First-principles data

Crystal	Space group	System	experiment	Method	Remark	Result
CuBiW₂O₈	P1, triclinic	-	-	DFT-PBEsol	without LO-TO splitting	highest optical phonon frequency at Γ 874 cm^-1
silver gallium selenide (AgGaSe₂)	P4̄m2, tetragonal	-	AgGaSe2 (chalcopyrite, I-42d): band gap = 1.8 eV (298 K)	GW (G0W0@r2SCAN)	-	computed bandgap energy 0.85 eV
BaCu₂O₂	I4₁/amd, tetragonal	shear strain of +6.75% between the [001] and [100] directions	-	PBEsol+D3(BJ)	-	computed bandgap energy 1.25 eV
MoW₂N₆	C222, orthorhombic	under an applied pressure of 0.5 GPa	-	DFT-HSE06	-	computed lowest direct bandgap 1.567 eV
Ga₂SeS	P3m1, trigonal	+1.5% axial strain along [11̄00] at fixed cross-section	unstrained GaSe0.5S0.5 (alloy, layered hexagonal, P63/mmc): highest zone-centre phonon = 340 cm⁻¹ (Raman spectroscopy)	rVV10	without LO-TO splitting	highest optical phonon frequency at Γ 314 cm^-1
Ti₂VC₃	Immm, orthorhombic	-	-	DFT-r2SCAN	-	density of states N(E) averaged over approximately E_F ± 0.2 eV 0.321 states/eV per atom; direction-averaged Drude plasma frequency 4.722 eV; direction-averaged ρλ 11.55 10⁻¹⁶ Ω m²
CaYIr₂Al	C2, monoclinic	-	-	DFT-PBEsol	-	density of states N(E) averaged over approximately E_F ± 0.4 eV 0.489 states/eV per atom
Mo₄C	I4₁/amd, tetragonal	-	-	DFT (LDA)	doubtful: it includes the strain energy of another functional's geometry	ΔE_f 0.25 eV/atom
LiFe₂IO₆	R3, rhombohedral	-	-	DFT-r2SCAN	-	ΔE_f -1.25 eV/atom
YPtAl	P-62m	-	-	PET-OMAD-S (machine-learned potential)	-	average volume per atom 19.2 Å³/atom
Mn₂Fe₃	Fmmm, orthorhombic	under an applied pressure of 6 GPa	-	MEAM (force field)	without LO-TO splitting	highest optical phonon frequency at Γ 284 cm^-1
Cd₅STe₄	I4̄, tetragonal	shear strain of +1.12% between the [001] and [110] directions	-	Stillinger-Weber (force field)	without LO-TO splitting	highest optical phonon frequency at Γ 335 cm^-1
In₃Al₂As₃P₂	R3m, rhombohedral	-	-	TASK	-	electron band mass 0.13 mₑ
SrCaRuH₆	F4̄3m, cubic	-	-	DFT (LDA)	-	electron band mass 0.66 mₑ
Sr₃CaS₂O₂	Cmmm, orthorhombic	-	-	AM05	-	computed bandgap energy 2.13 eV
Hf3Rh6Zn2Ga	Immm	at 10 GPa	-	PET-OMAD-S (machine-learned potential)	without LO-TO splitting	highest optical phonon frequency at Γ 225 cm^-1
La₂Hf₂O₅Se₂	I4/mmm, tetragonal	-	-	MACE-MPA-0 (machine-learned potential)	-	bulk elastic modulus 99 GPa
KGeO₃	P4mm, tetragonal	-	-	DFT-HSE06	-	average volume per atom 14.1 Å³/atom
Nb₈Ni₃Ru	C2/m, monoclinic	under biaxial strain of -2% in the (001) plane	-	PET-OMAD-S (machine-learned potential)	-	elastic strain energy 8.072 meV atom⁻¹; mean in-plane normal stress in the tension-positive convention -4.361 GPa
V2Al3Zn3	C222	-	-	DFT-HSE06	doubtful	average volume per atom 14.8 Å³/atom
Hg₃SSeTe	P3m1, trigonal	-	-	B1WC	-	computed bandgap energy 0.00 eV
rock-salt titanium carbide	-	-	-	DFT (LDA)	-	density of states N(E) averaged over approximately E_F ± 0.4 eV 0.156 states/eV per atom
zinc-blende ZnSe	F-43m	-3% uniaxial strain along [001]	unstrained ZnSe (sphalerite, F-43m): band gap = 2.58 eV (at Γ)	PBE0-1/3	-	computed bandgap energy 3.62 eV
Zn₂Hg₂Se₃Te	P3m1, trigonal	-	-	SevenNet-l3i5 (machine-learned potential)	-	polycrystalline shear modulus in the Voigt-Reuss-Hill approximation 14.74 GPa; Hill-averaged Young's modulus 39.80 GPa; C11 63.34 GPa; C12 37.33 GPa; C13 29.34 GPa; C33 79.96 GPa